Computed values

KHS (R3m), Na substituting for K, 1 in 12 by HSE06 → theoretical widest band gap in the vicinity of the Fermi level 4.459 eV, theoretical electronic gap between occupied and empty levels 4.459 eV
Sn2Ge6Se7Te (Pm, monoclinic), neutral vacancy on the Ge sublattice (site 6 of 6), calculated in a cell of 32 atoms by MS0 → theoretical widest band gap in the vicinity of the Fermi level 0.623 eV, theoretical electronic gap between occupied and empty levels 0.000 eV
In3Ga3SSe5, substitutional Pb on the Ga site (next to 1 In, 2 S and 1 Se) in a sheet, site fraction 1/9 by BEEF-vdW → theoretical widest band gap in the vicinity of the Fermi level 0.740 eV, theoretical electronic gap between occupied and empty levels 0.000 eV
Ag2GeS3 (Cm, monoclinic), substitutional Re on the Ge site, site fraction 1/6 by DD-r2SCANH → theoretical widest band gap in the vicinity of the Fermi level 1.257 eV, theoretical electronic gap between occupied and empty levels 1.257 eV, total magnetization of the cell 1 μB, largest atomic spin magnetic moment 0.571 μB [measured: Ag2GeS3 (Cmc21): optical gap = 2.04 eV (extrapolated as for an indirect gap, at an unstated temperature, by diffuse reflectance, on a polycrystalline sample)]
4H-SnS2 (P63mc, hexagonal), substitutional Mo on the Sn site, site fraction 1/8 by HSE06 (remark: doubtful) → theoretical widest band gap in the vicinity of the Fermi level 0.804 eV [measured: undoped SnS2 (4-layer polytype, P63mc): band gap = 2.22 eV (optical absorption)]
kesterite Cu2ZnGeS4 (I-4) by HSE06 → theoretical widest band gap in the vicinity of the Fermi level 1.910 eV, theoretical electronic gap between occupied and empty levels 1.910 eV [measured: band gap = 2.25 eV (single crystal, spectroscopic ellipsometry at room temperature)]
Mg5ZnO6 (R32), neutral Zn-on-Mg antisite (site 1 of 2), 48-atom cell by HSE06 → theoretical widest band gap in the vicinity of the Fermi level 4.180 eV, theoretical electronic gap between occupied and empty levels 4.180 eV
orthorhombic ZnGeN2 (Pna21, orthorhombic) by TPSSh → theoretical widest band gap in the vicinity of the Fermi level 2.696 eV, theoretical electronic gap between occupied and empty levels 2.696 eV [measured: band gap = 3.3 eV (orthorhombic)]
ilmenite-type NiTiO3 by r2SCAN0 (remark: not the ground state) → theoretical widest band gap in the vicinity of the Fermi level 5.242 eV, theoretical electronic gap between occupied and empty levels 5.242 eV, largest atomic spin magnetic moment 1.773 μB [measured: ordered moment = 2.2 μB (trigonal, for Ni, 4.2 K)]
K2NiF4-type Ca2SiO4 (I4/mmm, tetragonal) by MN15 → theoretical widest band gap in the vicinity of the Fermi level 7.758 eV, theoretical electronic gap between occupied and empty levels 7.758 eV
Sc3In2Ga2N7 (R3m, rhombohedral), substitutional As on the N site (site 6 of 7), 3.57% As-doped by r²SCAN → theoretical widest band gap in the vicinity of the Fermi level 1.280 eV, theoretical electronic gap between occupied and empty levels 1.280 eV
y-Y2Si2O7, substitutional Ga on the Si site (site 1 of 2), site fraction 1/8 by HISS → theoretical widest band gap in the vicinity of the Fermi level 5.291 eV, theoretical electronic gap between occupied and empty levels 2.106 eV, total magnetization of the cell 1 μB, largest atomic spin magnetic moment 0.461 μB